Calculated properties

At the GGA-PBE level, Ag3Au (space group Cmmm) (+1.5% uniaxial strain along [001]) shows an a of 5.884 Å, a lattice parameter b of 8.251 Å, a c-axis length of 2.951 Å, a theoretical density of 12.06 g/cm3, an average nearest-neighbor distance ⟨dNN⟩ of 2.932 Å and a d_min(Ag–first shell) of 2.932 Å. According to GGA-PBEsol, dolomite C2CaMgO6 (space group R-3) (-1.2% biaxial strain in the (0001) plane) has an a of 4.761 Å, a c-axis length of 16.07 Å, a theoretical density of 2.913 g/cm3, an average nearest-neighbor distance ⟨dNN⟩ of 1.475 Å, a d_min(Ca–first shell) of 2.354 Å and a longest Ca–neighbour distance in the first coordination sphere of 2.354 Å. Experimentally, unstrained C2CaMgO6 (R-3) has a = 4.814, c = 16.033 Å (polycrystal, powder X-ray diffraction). Experimentally, unstrained C2CaMgO6 (dolomite, R-3) has a density of 2.86 g/cm³ (298 K, specific gravity). According to GGA-PBEsol, A-type Gd2O3 (-1% biaxial strain in the (0001) plane) has an a of 3.668 Å, a c-axis length of 5.902 Å, a theoretical density of 8.751 g/cm3, an average nearest-neighbor distance ⟨dNN⟩ of 2.285 Å, a d_min(Gd–first shell) of 2.213 Å and a longest Gd–neighbour distance in the first coordination sphere of 2.572 Å. Measurements on unstrained Gd2O3 (phase not stated) find a density of 7.407 g/cm³ (powder, 288 K, printed as relative density). At the r2SCAN meta-GGA level, CaHfO6SrZr (space group F-43m) (at 3 GPa) shows an a of 8.175 Å, a theoretical density of 5.998 g/cm3, an average nearest-neighbor distance ⟨dNN⟩ of 2.207 Å, a d_min(Hf–first shell) of 2.033 Å, a longest Hf–neighbour distance in the first coordination sphere of 2.033 Å and a ΔV/V of -1.647 %. At the PBE+U level, O6Pb3PdV (space group R-3c) shows an a of 10.13 Å and a c-axis length of 11.09 Å. At the GGA-PBEsol level, RuCoNiAl6 (space group P-3m1) (+2% biaxial strain in the (0001) plane) shows an a of 4.100 Å, a c-axis length of 19.34 Å, a theoretical density of 4.488 g/cm3, an average nearest-neighbor distance ⟨dNN⟩ of 2.437 Å, a d_min(Ru–first shell) of 2.495 Å and a longest Ru–neighbour distance in the first coordination sphere of 2.530 Å. At the r2SCAN meta-GGA level, Mg5O7Zn2 (space group Immm) shows an a of 2.986 Å, a lattice parameter b of 4.217 Å, a c-axis length of 20.90 Å, a theoretical density of 4.599 g/cm3 and an average nearest-neighbor distance ⟨dNN⟩ of 2.100 Å. According to GGA-PBEsol, cotunnite (Cl2Pb) (space group Pnma) (+1.6% uniaxial strain along [100]) has an a of 7.667 Å, a lattice parameter b of 4.454 Å, a c-axis length of 9.059 Å, a theoretical density of 5.971 g/cm3, an average nearest-neighbor distance ⟨dNN⟩ of 2.843 Å and a d_min(Cl–first shell) of 2.826 Å. Measurements on Cl2Pb (Pnma) find a = 7.608, b = 4.525, c = 9.03 Å (diffraction, on the paper's own axes). Measurements on unstrained Cl2Pb (Pnma) find a density of 5.85 g/cm³ (specific gravity). At the GGA-PBEsol level, stannite-type CdCu2GeTe4 (at 4 GPa) shows an a of 6.023 Å, a c-axis length of 11.65 Å, a theoretical density of 6.465 g/cm3, an average nearest-neighbor distance ⟨dNN⟩ of 2.540 Å and a mean bond length between the Cd site and its 4 nearest neighbours of 2.757 Å. Measurements on CdCu2GeTe4 (stannite, I-42m) at ambient pressure find a density of 6.12 g/cm³ (300 K, X-ray). Measurements on CdCu2GeTe4 (tetragonal, I-42m) at ambient pressure find a = 6.127 Å (X-ray diffraction). At the PBE+U level, F7MnRbZr (space group Cmcm) shows an a of 6.753 Å, a lattice parameter b of 11.17 Å and a c-axis length of 8.399 Å. At the r2SCAN meta-GGA level, AgTa (space group P4/nmm) shows an a of 3.402 Å, a c-axis length of 6.122 Å, a theoretical density of 13.53 g/cm3, an average nearest-neighbor distance ⟨dNN⟩ of 2.794 Å, a d_min(Ta–first shell) of 2.788 Å and a longest Ta–neighbour distance in the first coordination sphere of 3.402 Å. According to GGA-PBEsol, Al5Co2Cu2Ni (space group P4mm) (-1.5% biaxial strain in the (001) plane) has an a of 2.812 Å, a c-axis length of 15.00 Å, a theoretical density of 6.140 g/cm3, an average nearest-neighbor distance ⟨dNN⟩ of 2.465 Å, a d_min(Cu–first shell) of 2.550 Å and a longest Cu–neighbour distance in the first coordination sphere of 3.072 Å. At the GGA-PBEsol level, Mn2SeTe (space group Cm) (-2% biaxial strain in the (010) plane) shows an a of 7.004 Å, a lattice parameter b of 4.301 Å, a c-axis length of 6.918 Å, a theoretical density of 5.275 g/cm3, an average nearest-neighbor distance ⟨dNN⟩ of 2.487 Å and a d_min(Te–first shell) of 2.628 Å. At the GGA-PBEsol level, TaW (space group Pm-3m) shows an a of 3.209 Å, a theoretical density of 18.33 g/cm3 and an average nearest-neighbor distance ⟨dNN⟩ of 2.779 Å. According to GGA-PBE, Al2LaO6Y (space group Imm2) (+1% biaxial strain in the (001) plane) has an a of 5.394 Å, a lattice parameter b of 7.628 Å, a c-axis length of 5.329 Å, a theoretical density of 5.722 g/cm3, an average nearest-neighbor distance ⟨dNN⟩ of 2.005 Å and a d_min(O–first shell) of 1.919 Å. According to GGA-PBEsol, GeSi (space group P3m1) (+3% biaxial strain in the (0001) plane) has an a of 4.040 Å, a c-axis length of 12.71 Å, a theoretical density of 3.723 g/cm3, an average nearest-neighbor distance ⟨dNN⟩ of 2.410 Å, a d_min(Si–first shell) of 2.352 Å and a longest Si–neighbour distance in the first coordination sphere of 2.452 Å. According to PBE+U, Eu3Ni6Si2 (space group Im-3m) has an a of 8.981 Å. According to GGA-PBE, a two-dimensional crystal of GeSe6Sn2 has an a of 6.560 Å, an average nearest-neighbor distance ⟨dNN⟩ of 2.633 Å and a thickness t measured between outermost atomic centres of 3.128 Å. At the PBE+D3(BJ) level, Se (space group P3_121) (+0.5% uniaxial strain along [0001]) shows an a of 4.054 Å, a c-axis length of 5.156 Å, a theoretical density of 5.361 g/cm3, an average nearest-neighbor distance ⟨dNN⟩ of 2.444 Å, a d_min(Se–first shell) of 2.444 Å and a longest Se–neighbour distance in the first coordination sphere of 2.444 Å. In experiments on unstrained Se (grey, P3121), the density is 4810 kg/m³. In experiments on unstrained Se (hexagonal, P3121), a = 4.364, c = 4.959 Å (299 K, X-ray diffraction). According to GGA-PBE, GeSi3Ti2 (space group C222) (+1.2% uniaxial strain along [001]) has an a of 4.864 Å, a lattice parameter b of 8.638 Å, a c-axis length of 8.476 Å, a theoretical density of 4.712 g/cm3, an average nearest-neighbor distance ⟨dNN⟩ of 2.569 Å and a d_min(Ge–first shell) of 2.576 Å. At the GGA-PBEsol level, MgO2Zn (space group P4/mmm) (-1.5% biaxial strain in the (001) plane) shows an a of 2.959 Å, a c-axis length of 4.296 Å, a theoretical density of 5.372 g/cm3, an average nearest-neighbor distance ⟨dNN⟩ of 2.092 Å, a d_min(Mg–first shell) of 2.092 Å and a longest Mg–neighbour distance in the first coordination sphere of 2.148 Å. According to GGA-PBEsol, N2VW (space group Amm2) (-1.5% uniaxial strain along [001]) has an a of 2.813 Å, a lattice parameter b of 5.487 Å, a c-axis length of 9.535 Å, a theoretical density of 11.86 g/cm3, an average nearest-neighbor distance ⟨dNN⟩ of 2.086 Å and a d_min(N–first shell) of 2.071 Å. According to GGA-PBE, IrRu4 (space group P-3m1) has an a of 2.728 Å, a c-axis length of 21.59 Å, a theoretical density of 14.24 g/cm3 and an average nearest-neighbor distance ⟨dNN⟩ of 2.658 Å. At the r2SCAN meta-GGA level, MoW7 (space group P-4m2) (+1.5% uniaxial strain along [110]) shows an a of 5.081 Å, a c-axis length of 5.036 Å, a theoretical density of 17.67 g/cm3, an average nearest-neighbor distance ⟨dNN⟩ of 2.602 Å, a d_min(W–first shell) of 2.518 Å and a longest W–neighbour distance in the first coordination sphere of 3.130 Å. At the GGA-PBEsol level, Pb4S3Se (space group Pm-3m) shows an a of 5.961 Å, a theoretical density of 7.869 g/cm3 and an average nearest-neighbor distance ⟨dNN⟩ of 2.981 Å. According to GGA-PBEsol, InPtSn (space group F-43m) has an a of 6.403 Å, a theoretical density of 10.84 g/cm3, an average nearest-neighbor distance ⟨dNN⟩ of 2.773 Å, a d_min(In–first shell) of 2.773 Å and a longest In–neighbour distance in the first coordination sphere of 2.773 Å. At the GGA-PBEsol level, Cu6GeZn (space group P-6m2) shows an a of 5.157 Å, a c-axis length of 4.191 Å, a theoretical density of 8.933 g/cm3, an average nearest-neighbor distance ⟨dNN⟩ of 2.562 Å, a d_min(Ge–first shell) of 2.579 Å and a longest Ge–neighbour distance in the first coordination sphere of 2.580 Å. At the PBE+D3(BJ) level, Mo4SSe7 (space group P3m1) (-1.2% biaxial strain in the (0001) plane) shows an a of 3.222 Å, a c-axis length of 25.41 Å, a theoretical density of 7.040 g/cm3, an average nearest-neighbor distance ⟨dNN⟩ of 2.500 Å, a d_min(Se–first shell) of 2.517 Å and a longest Se–neighbour distance in the first coordination sphere of 2.525 Å. According to PBE+D3(BJ), HfS3SeZr (space group P3m1) (+2.4% biaxial strain in the (0001) plane) has an a of 3.730 Å, a c-axis length of 11.53 Å, a theoretical density of 5.318 g/cm3, an average nearest-neighbor distance ⟨dNN⟩ of 2.586 Å, a d_min(Se–first shell) of 2.701 Å and a longest Se–neighbour distance in the first coordination sphere of 2.701 Å. At the r2SCAN meta-GGA level, BrCsI5RbSi (space group Imm2) shows an a of 8.069 Å, a lattice parameter b of 8.119 Å, a c-axis length of 11.28 Å, a theoretical density of 4.319 g/cm3, an average nearest-neighbor distance ⟨dNN⟩ of 2.922 Å and a d_min(Rb–first shell) of 4.006 Å. At the GGA-PBE level, In7N8Sc (space group C2/m) (-3% uniaxial strain along [001]) shows an a of 21.81 Å, a lattice parameter b of 3.351 Å, a c-axis length of 5.566 Å, a theoretical density of 7.867 g/cm3, an average nearest-neighbor distance ⟨dNN⟩ of 2.290 Å and a d_min(N–first shell) of 2.273 Å. At the GGA-PBEsol level, AgCoO2 (space group R-3m) shows an a of 2.843 Å, a c-axis length of 18.37 Å, a theoretical density of 7.704 g/cm3, an average nearest-neighbor distance ⟨dNN⟩ of 1.950 Å, a d_min(Ag–first shell) of 2.115 Å and a longest Ag–neighbour distance in the first coordination sphere of 2.115 Å. As measured, it has a = 2.873, c = 18.336 Å (3-layer polytype, powder).